Calculated properties

Crystal; Space group; Case; Method; Remark; Result; experimental value
RhNiCu₂; Pmm2; -; PBEsol; -; V/N 12 Å3/atom; -
WTaC₂; Pmm2; -; HISS; -; lowest zone-center optical phonon frequency (negative if imaginary) 149.1 cm-1; -
HgTe; F-43m; -1% uniaxial strain along [110]; PBEsol; -; "ΔE vs. the undeformed cell 0.368 meV/atom; uniaxial stress (tension positive) -0.362 GPa"; -
Cd₂Mg₂S₃Se; Amm2; -; PBEsol; -; "direction-averaged hole mass m_h (harmonic mean) 0.445 m₀; arithmetic mean of the Voigt and Reuss shear moduli 16.95 GPa; E_VRH 46.23 GPa; ν (Hill average) 0.363; longitudinal acoustic velocity (polycrystalline average) 4.552 km s⁻¹"; -
α-BaHfP₂O₈; -; +0.75% [001] uniaxial strain; DD-PBE0+SOC; -; calculated minimum direct band gap 8.749 eV; -
Pb₂SnS₃; Immm; (010)-plane biaxial strain: +1.5%; PET-MAD-S 1.6 (machine-learned potential); -; V/N 27 Å3/atom; -
NaAgF₂; P2₁/m; +2% [100] uniaxial strain; HSE06; -; calculated minimum direct band gap 3.194 eV; -
La₂YCd₃; P3̄m1; -; LDA; doubtful: it includes the strain energy of another functional's geometry; mixing energy relative to LaCd and YCd in the Pm3̄m structure 24.98 meV/atom; -
TaSiP; P4/nmm; -; PET-MAD-S 1.6 (machine-learned potential); -; formation energy per atom -0.7 eV atom⁻¹; -
Ti₃Cu₄Ge₂; P6̄2m; -; r2SCAN; -; "cell length a 6.159 angstrom; cell length c 3.832 angstrom; theoretical density 7.163 g/cc; average nearest-neighbor distance 2.446 angstrom"; -
PbZn₃S₂Se₂; Pm; -; PBEsol; -; "lowest zone-center optical phonon frequency (negative if imaginary) 31.67 cm-1; ⟨ε_∞⟩ 7.721; direction-averaged n(0) 2.779"; -
PdSi; Pm3̄m; -; PBEsol; -; calculated band gap 0.0 eV; PdSi (B31, Pnma): band gap = 0 eV (a metal, no gap)
LaAuGa₂; R3̄m; -; PET-MAD-S 1.6 (machine-learned potential); -; K_0 78 GPa; -
PtRhCu₂; Fm3̄m; -; TM; -; "density of electronic states g(E) within roughly 0.2 eV on either side of the Fermi level 1.347 states/eV per atom; average electron speed at the Fermi level 2.402 10⁵ m/s; spin polarization P close to the Fermi level -44.81 %; maximum atom-resolved spin moment 0.699 μB"; -
Pd₅Hg; Cmmm; using the Pd₅Zn cell parameters; r2SCAN; -; "average nearest-neighbor distance 2.707 angstrom; average distance from the Hg site to its 12 nearest neighbors 2.758 angstrom"; -
AuAg2; C2/m; -0.75% biaxial strain in the (001) plane; EAM (force field); -; lowest zone-center optical phonon frequency (negative if imaginary) 60.20 cm-1; -
Na₂CdCl₄; Cmmm; using the Na₂MgCl₄ cell parameters; HISS+SOC; -; calculated band gap 6.1 eV; -
CaAg4P2; Cmmm; at 5 GPa; LDA; -; V/N 16 Å3/atom; -
NaScBi₂O₆; R3; (0001)-plane biaxial strain: +3%; r2SCAN; doubtful; "⟨ε_∞⟩ 6.296; direction-averaged n(0) 2.509"; -
In₈As₅Sb₃; R3m; -; PET-OMAD-S (machine-learned potential); "metallic, and in good metals electrons carry most of the heat; the lattice part leaves out scattering by electrons, so may be too high"; "isotropic average of the lattice thermal conductivity tensor at room temperature 6.567 W/(m K); κ_ph(300 K) perpendicular to the c axis 7.097 W/(m K); lattice thermal conductivity in the c direction at room temperature 5.506 W/(m K); mean phonon thermal conductivity κ_ph at room temperature, excluding phonon-isotope scattering 6.581 W/(m K)"; -
Ba2ZnSi; R3m; -; r2SCAN; doubtful; "phonon contribution to the basal-plane electrical resistivity at room temperature 69.98 micro-ohm cm; ρ_ph(300 K) along c 106.9 micro-ohm cm; dimensionless electron–phonon coupling λ_el-ph 0.347; conduction-electron mean free path at room temperature 7.508 nm"; -
Cu2ZnSiSe2Te2; C2; -; PBEsol; -; V/N 23 Å3/atom; -
TiPtAuZn; I4̄m2; -; PBEsol+DMFT; -; "largest local d moment surviving at long times in the paramagnet 0.221 μB; largest instantaneous d-shell magnetic moment 1.622 μB; quasi-particle mass in units of the bare band mass 1.164"; -
Ti₂Pt₂AlSb; I4̄2d; -; DD-RSH-CAM; -; calculated minimum direct band gap 1.187 eV; -
Ba2ScRuO6; Fm-3m; -; MACE-MPA-0 (machine-learned potential); not the ground state; V/N 14 Å3/atom; -
famatinite-type Cu₃AsSe₄; -; +0.8% [001] uniaxial strain; PBEsol; without LO-TO splitting; highest phonon wavenumber at q = 0 (without LO–TO splitting) 223 cm-1; -
SrMnGe; P4/nmm; -; PBEsol+DMFT; -; "largest local d moment surviving at long times in the paramagnet 2.567 μB; largest instantaneous d-shell magnetic moment 3.003 μB"; -
Cu4O3; I41/amd; -; BEEF-vdW; doubtful; V/N 13 Å3/atom; volume = 12.09 Å³/atom (diffraction)
MgZnO₂; Pmn2₁; -; r2SCAN; -; "lowest zone-center optical phonon frequency (negative if imaginary) 73.65 cm-1; isotropic average of the lattice thermal conductivity tensor at room temperature 25.99 W/(m K); mean phonon thermal conductivity κ_ph at room temperature, excluding phonon-isotope scattering 27.50 W/(m K)"; -
CaAl₂SiGeO₈; P3; -; rigid-ion Morse (force field); -; V/N 13 Å3/atom; -
ScZrTi₂P₂; I4mm; -; PET-MAD-S 1.6 (machine-learned potential); -; "elastic modulus C44 83.55 GPa; ν (Hill average) 0.248; longitudinal acoustic velocity (polycrystalline average) 6.719 km s⁻¹; v_t (polycrystal) 3.887 km s⁻¹; Debye temperature Θ_D from the average sound velocity 505.3 K"; -
Ti₂GeC; R3m; -; PBEsol; -; formation energy per atom -0.9 eV atom⁻¹; -